PET-MAD-S 1.6 (machine-learned potential) predicts that Cu2AlGaTe4 in Pc (2 + 2 superlattice) has a bulk modulus of 52 GPa.

MACE-MPA-0 (machine-learned potential) gives manganese palladium germanide (MnPd$_{2}$Ge) in Cmcm an energy of formation of -0.3 eV per atom.

r²SCAN predicts that Zn2Hg4TeSSe4 in Cm (2 + 2 superlattice) has a volume of 27 Å³ per atom.

r²SCAN predicts that tantalum niobium sulfide (TaNbS) in P4mm (periodic 1/1 multilayer) has a density of states within about 0.4 eV of the Fermi level of 0.503 states/eV per atom.

PBEsol gives Fe$_{2}$PtPdSiGe in P4mm (periodic 1/1 multilayer) a volume of 13 Å³ per atom.

PBEsol predicts that ZrTaV$_{4}$ intermetallic in F-43m (periodic 1/1 multilayer) has a density of states within about 0.4 eV of the Fermi level of 1.498 states/eV per atom, a shear modulus (Hill average) of 16.55 GPa, a Young's modulus (Hill average) of 48.16 GPa, a highest zone-centre vibration of the computed cell of 314.5 cm⁻¹, a Poisson's ratio (Hill average) of 0.455 and a longitudinal speed of sound in a polycrystal of 4.827 km/s.

PET-OMat-S (machine-learned potential) predicts that Sr$_{4}$BiSbBr$_{2}$ in P2$_{1}$/m (periodic 2/2 multilayer) has a bulk modulus of 21 GPa.

MACE-MPA-0 (machine-learned potential) predicts that PdCu3 in I4/mmm has a volume of 13 Å³ per atom. In experiments on PdCu3 (P4/mmm), the volume is 12.50 Å³/atom (diffraction).

LDA gives rubidium thallium fluoride (RbTlF$_{2}$) in Pmma (periodic 4/4 multilayer) a hole mass (harmonic mean over directions) of 0.799 m_e.

HSE06 gives cobalt nickel sulfide (CoNi$_{3}$S$_{4}$) in P-43m (remark: doubtful) a largest spin moment on one atom of 2.174 μB.

SevenNet-l3i5 (machine-learned potential) predicts that MgZnC in P3m1 (3 + 3 superlattice) has an energy of formation of 0.3 eV per atom.

r²SCAN gives Zn2SeS in P-4m2 (4 + 4 superlattice) a hole mass (harmonic mean over directions) of 0.432 m_e.